According to hybrid DFT (HSE06), Cs$_2$KBi$_2$Cl$_9$ (cesium potassium bismuth chloride) (P321, No. 150) has a calculated least direct gap of 4.10 eV, a calculated band gap with spin-orbit coupling of 2.95 eV and a calculated least direct gap with spin-orbit coupling of 3.10 eV.

According to hybrid DFT (HSE06), Cs2NaUCl6 (Fm-3m) has a calculated least direct gap of 3.08 eV.

At the hybrid DFT (HSE06) level, BaSrMgSi2O7 (P21) shows a calculated least direct gap of 6.43 eV and a calculated band gap with spin-orbit coupling of 6.30 eV.

At the hybrid DFT (HSE06) level, Pb(SCN)2 (C2/c) shows a calculated least direct gap of 3.53 eV, a calculated band gap with spin-orbit coupling of 2.96 eV and a calculated least direct gap with spin-orbit coupling of 3.06 eV.

At the hybrid DFT (HSE06) level, Sr$_3$Cu$_2$O$_4$Cl$_2$ (I4/mmm, No. 139) shows a calculated least direct gap of 3.39 eV.

At the hybrid DFT (HSE06) level, Rb$_2$SiF$_6$ (rubidium silicofluoride) (P6$_3$mc, No. 186) shows a calculated least direct gap of 9.64 eV and a calculated band gap with spin-orbit coupling of 9.63 eV.

At the hybrid DFT (HSE06) level, K4Au3I (R-3m) shows a calculated least direct gap of 2.34 eV, a calculated band gap with spin-orbit coupling of 1.15 eV and a calculated least direct gap with spin-orbit coupling of 2.18 eV.

At the hybrid DFT (HSE06) level, Sr$_2$AlGeP (P2$_1$/m, No. 11) shows a calculated least direct gap of 1.14 eV and a calculated band gap with spin-orbit coupling of 0.67 eV.

According to hybrid DFT (HSE06), Rb$_2$TeOF$_4$ (Cmcm, No. 63) has a calculated least direct gap of 6.65 eV, a calculated band gap with spin-orbit coupling of 6.50 eV and a calculated least direct gap with spin-orbit coupling of 6.58 eV.

According to hybrid DFT (HSE06), Mg2InWO6 (P1) has a calculated least direct gap of 1.42 eV.

According to GW (G0W0@r2SCAN), NbO$_2$ (niobium(IV) oxide) (I4$_1$/a, No. 88) has a calculated least direct gap of 1.23 eV, a quasiparticle weight at valence top of 0.69, a quasiparticle weight at conduction bottom of 0.72, a calculated band gap with spin-orbit coupling of 0.99 eV and a calculated least direct gap with spin-orbit coupling of 1.23 eV. As measured, NbO2 (distorted rutile (low-temperature tetragonal), I41/a) has a band gap of 0.57 eV (film, 20 nm, FTIR reflectance and transmittance).

According to hybrid DFT (HSE06), MgMn4Si8O22 (P1) has a calculated least direct gap of 1.96 eV.

According to hybrid DFT (HSE06), KNaEuNbO$_5$ (P4/nmm, No. 129) has a calculated least direct gap of 3.60 eV.

At the hybrid DFT (HSE06) level, TbBS$_3$ (Pna2$_1$, No. 33) (remark: 4f levels left out) shows a calculated least direct gap of 3.37 eV.

According to hybrid DFT (HSE06), Na2ZnSiO4 (Pc) has a calculated least direct gap of 5.30 eV and a calculated band gap with spin-orbit coupling of 5.11 eV.

At the hybrid DFT (HSE06) level, C$_{10}$H$_8$O$_4$ (C2/c, No. 15) shows a calculated least direct gap of 5.69 eV and a calculated band gap with spin-orbit coupling of 5.63 eV.

According to r2SCAN+U, Rb$_3$Li$_2$PuF$_9$ (rubidium lithium plutonium fluoride) (P$\bar{3}$m1, No. 164) has a calculated least direct gap of 2.22 eV and a calculated band gap with spin-orbit coupling of 2.27 eV.

According to hybrid DFT (HSE06), Pt$_2$Sc$_2$O$_7$ (platinum scandium oxide) (Fd$\bar{3}$m, No. 227) has a calculated least direct gap of 4.06 eV, a calculated band gap with spin-orbit coupling of 3.49 eV and a calculated least direct gap with spin-orbit coupling of 3.85 eV.

At the hybrid DFT (HSE06) level, LaNb(PO$_4$)$_2$(SO$_4$) (Cc, No. 9) shows a calculated least direct gap of 4.02 eV and a calculated band gap with spin-orbit coupling of 4.01 eV.

According to hybrid DFT (HSE06), MgMnSe$_2$ (magnesium manganese selenide) (R3m, No. 160) has a calculated least direct gap of 3.19 eV.

According to hybrid DFT (HSE06), K$_2$NaNbOF$_5$ (I4mm, No. 107) has a calculated least direct gap of 3.29 eV.

According to hybrid DFT (HSE06), MgSn$_2$Te$_3$ (magnesium tin telluride) (Fddd, No. 70) has a calculated least direct gap of 0.84 eV, a calculated band gap with spin-orbit coupling of 0.64 eV and a calculated least direct gap with spin-orbit coupling of 0.78 eV.

According to hybrid DFT (HSE06), KLiMnO$_2$ (potassium lithium manganese oxide) (C2/m, No. 12) has a calculated least direct gap of 3.28 eV.

According to hybrid DFT (HSE06), BaCo$_2$S$_3$ (barium cobalt sulfide) (Cmcm, No. 63) has a calculated least direct gap of 2.44 eV.